First-principles data

compound & space group & system & functional & remark & result & measured \\
\hline
scheelite-type VYO4 & I4_1/a, no. 88 & -1.5% uniaxial strain along [001] & HSE06 & - & unit cell dimension a 5.039 Å; unit cell dimension c 11.03 Å; ρ_calc 4.832 g/cm3; average nearest-neighbor distance 1.820 Å; shortest Y–neighbor distance in the first coordination shell 2.359 Å; distance from Y to its farthest first-shell neighbor 2.363 Å & unstrained VYO4 (I41/a): a = 5.032, c = 11.233 Å (powder, synchrotron X-ray diffraction); unstrained VYO4 (I41/amd): density = 4.22 g/cm³ (298 K) \\
Al2Ni & Fm-3m, no. 225 & on the lattice of PdAl2 & r2SCAN & - & B0 64 GPa & - \\
PbRuBa2S6 & P4/mmm, no. 123 & at 2 GPa & mBEEF & - & density of electronic states g(E) within roughly 0.2 eV on either side of the Fermi level 0.378 states/eV per atom; largest on-site spin moment 1.995 Bohr magnetons & - \\
GaAlCs2C4O12 & P-1, no. 2 & - & HSE06 & - & theoretical min. direct gap 6.123 eV & - \\
C4H6Cl10Si4 & P-1 & - & HSE06+D3(BJ) & - & theoretical min. direct gap 6.532 eV; hole conductivity effective mass (directional harmonic mean) 1.971 m₀ & - \\
Co2LaMgSb2 & P-3m1, no. 164 & - & PBEsol & - & ρ_calc 7.487 g/cm3; average nearest-neighbor distance 2.658 Å; unit cell dimension a 4.280 Å; unit cell dimension c 7.333 Å; avg. NN distance at the Co site (7 neighbors) 2.595 Å & - \\
Co13Ir3 & P4/mmm & - & HSE06 & doubtful: it includes the strain energy of another functional's geometry & ΔHf -0.2 eV per atom & - \\
In2Ga2Te3S & Cm & - & LDA & doubtful: it includes the strain energy of another functional's geometry & ΔE vs. Fmm2 order -0.906 meV/atom & - \\
Zn17Y2 & R-3m, no. 166 & +2.4% biaxial strain in the (0001) plane & optB86b-vdW & - & reflectance (589 nm) 70.51 %; n(589 nm) 3.569; n(193 nm) 0.351; k (193 nm) 1.990 & - \\
SrMg2NiF8 & P2/m & - & PBEsol & without LO-TO splitting & top zone-centre optical mode 506 1/cm & - \\
Sn2CuNiPd4 & Pmmm, no. 47 & - & r2SCAN & - & unit cell dimension a 3.894 Å; unit cell dimension b 4.029 Å; unit cell dimension c 7.704 Å; ρ_calc 10.79 g/cm3; average nearest-neighbor distance 2.695 Å & - \\
In2AgAu9 & P4/mmm, no. 123 & - & PBEsol & - & V/N 18 Å³ per atom & - \\
Ga8PtCo & Cmmm, no. 65 & - & PBEsol & - & ΔHf -0.2 eV per atom & - \\
InCo2Fe & P4/mmm, no. 123 & - & rMS-RPBEl & - & density of electronic states g(E) within roughly 0.2 eV on either side of the Fermi level 0.499 states/eV per atom; Fermi velocity averaged over the Fermi surface 3.601 10⁵ m/s; spin polarization near EF -20.64 %; largest on-site spin moment 2.908 Bohr magnetons & - \\
In3SrBa2Ge3H3 & R3, no. 146 & - & HSE12 & - & theoretical min. direct gap 1.186 eV; median optical transition energy 3.324 eV & - \\
Li2Rh3 & R-3m, no. 166 & on the lattice of Rh3Ni2 & optPBE-vdW & - & density of electronic states g(E) within roughly 0.2 eV on either side of the Fermi level 0.827 states/eV per atom & - \\
HfTi3C4 & Cmmm, no. 65 & - & r2SCAN & - & density of electronic states g(E) within roughly 0.2 eV on either side of the Fermi level 0.129 states/eV per atom & - \\
MnPd8 & I4/mmm, no. 139 & - & HSE03 & - & magnetization M 0.8 μB per atom & - \\
Al3HfC3Si & R3m, no. 160 & - & r²SCAN+SOC & doubtful: it includes the strain energy of another functional's geometry & ΔHf -0.1 eV per atom & - \\
Ga5PAs3Sb & Imm2, no. 44 & - & PBEsol & doubtful: the gap is so narrow that the bands may be inverted & hole conductivity effective mass (directional harmonic mean) 0.063 m₀ & - \\
CuZr2Hf & P4/mmm, no. 123 & - & MS-PBEl & doubtful & Fermi velocity averaged over the Fermi surface 2.927 10⁵ m/s & - \\
GaIn5N3As3 & P3m1, no. 156 & - & MACE-MPA-0 (machine-learned potential) & - & V/N 18 Å³ per atom & - \\
CdBa2As2 & Ibam, no. 72 & +3% shear strain between [001] and [010] & HSE06 & - & theoretical min. direct gap 1.510 eV; strain energy 1.472 meV/atom; shear stress σs 0.476 GPa & - \\
Hf3Cr2In3 & Immm & spins alternating (001) planes & HSE06 & - & theoretical electronic band gap 0.0 eV & - \\